Computed values

Formula, Space group, Case, Theory, Remark, Result, experiment
Hf3Nb3CrN7, #8, +0.75% biaxial strain in the (010) plane, DFT (LDA), -, lattice parameter along the a axis 10.31 angstrom; unit-cell parameter b 3.100 angstrom; c lattice constant 9.325 angstrom; density ρ 10.78 g/cm^3; mean nearest-neighbour distance 2.116 angstrom; minimum first-shell coordination distance d_min of Cr 1.976 angstrom, -
ordered W0.5Mo0.5O3, -, nanosheet, HSEsol, -, computed E_g 1.09 eV, -
NaSbTe2, #123, -, DFT (PBEsol), -, atomic volume 29.3 Å^3/atom, -
InPO4, #152, -, DFT (r2SCAN), doubtful, directionally averaged hole effective mass (harmonic mean) 6.250 m₀, -
HfTi2MoN4, P3m1, at 6 GPa, vdW-DF-cx, -, atomic volume 9.9 Å^3/atom, -
hexagonal GaTe, -, -, DFT (LDA), -, E_form -0.31 eV atom⁻¹, "GaTe (C2/m): formation enthalpy -0.40421 eV/atom (298 K, calorimetry)"
hawleyite (CdS), -, "+3% biaxial strain in the (001) plane, other dimensions held", DFT (PBE), -, strain energy 15.49 meV/atom; mean in-plane stress (negative in compression) 2.985 GPa, -
zinc-blende ZnTe, -, +0.75% biaxial strain in the (001) plane, DFT (PBEsol), doubtful, average high-frequency dielectric constant 9.097; direction-averaged n(0) 3.016, "unstrained ZnTe (F-43m): electronic permittivity 7.28, refractive index 3.1 (300 K, near band gap, long-wavelength side)"